Computed values

Ti2SiGe3 (space group C2) by SCAN -> near-Fermi-level density of states (DOS, window half-width ≈ 0.2 eV) 0.343 states/eV per atom
NbMo3S8 (space group P-6m2) by PBE+D3(BJ) (remark: doubtful) -> near-Fermi-level density of states (DOS, window half-width ≈ 0.4 eV) 0.188 states/eV per atom
WSe3 (space group P4/ncc), -1.5% biaxial strain in the (001) plane by r2SCAN+rVV10 -> directional harmonic mean hole mass ⟨1/mh*⟩⁻¹ 1.260 m_0
NbC (space group P-6m2) by PBE+rVV10L -> volume per atom 11.6 Å^3/atom [experiment: NbC (Fm-3m): volume = 11.16 Å³/atom (diffraction)]
ordered RuGe0.75Si0.25 (space group R3), -2.25% biaxial strain in the (0001) plane by r2SCAN -> volume per atom 13.6 Å^3/atom
MnFeCoNi (space group P3m1) by PBEsol (remark: doubtful) -> magnetic moment per atom 0.40 μB/atom [experiment: MnFeCoNi (fcc, Fm-3m): saturation moment per atom = 0.19 μB (as-cast, not at 0 K)]
Sn2GeSiO8 (space group I-4) by r2SCAN -> volume per atom 10.1 Å^3/atom
CuCrS2 (space group R3m) by PBEsol -> highest spin moment of any atom 2.599 Bohr magnetons [experiment: ordered moment = 2.37 μB (for Cr, by neutron diffraction)]
In3GaAs3Bi (space group Amm2) by HSEsol (remark: doubtful: the step to a band edge, which was taken from another method's bands, may not hold here) -> computed band gap 0.00 eV
ordered Hf0.5Zr0.5NbS4 (space group P2/m) by PBE -> D_calc 5.190 g/cm^3, ⟨dNN⟩ 2.594 Å, lattice constant a 7.770 Å, lattice parameter b 3.881 Å, unit-cell edge length c 7.894 Å, β (conventional cell) 106.9 degrees
CuIn2SnO6 (space group P-6m2) by LDA -> near-Fermi-level density of states (DOS, window half-width ≈ 0.2 eV) 0.249 states/eV per atom, electron spin polarization in an energy window around EF 56.27 %, highest spin moment of any atom 0.560 Bohr magnetons
ordered Ge0.5Sn0.5S0.5Se0.5 (space group R3m) by PBEsol -> volume per atom 22.8 Å^3/atom
Sr2BiNbTe6 (space group P-3m1) by PBEsol -> volume per atom 35.1 Å^3/atom
B2 RuAl (space group Pm-3m), on the lattice of RuGa by r2SCAN -> near-Fermi-level density of states (DOS, window half-width ≈ 0.2 eV) 0.780 states/eV per atom, mean Fermi velocity ⟨vF⟩ 5.702 10⁵ m/s, Voigt–Reuss–Hill shear modulus 112.1 GPa, isotropic Young's modulus in the Voigt–Reuss–Hill (VRH) scheme 284.8 GPa, C11 328.0 GPa, C12 145.9 GPa [experiment: unstrained RuAl (Pm-3m): shear modulus = 106 GPa (polycrystal, experimental column of Table 8), Young's modulus = 267 GPa]
NaOH (space group Pbcm) by PBEsol -> volume per atom 9.5 Å^3/atom [experiment: NaOH (P21/m): volume = 10.98 Å³/atom (diffraction)]
GaBAsSb (space group R3m) by rev-vdW-DF2 -> D_calc 5.660 g/cm^3, ⟨dNN⟩ 2.270 Å, lattice constant a 3.319 Å, unit-cell edge length c 25.57 Å, mean distance d_avg of the 3 nearest atoms from the As site 2.029 Å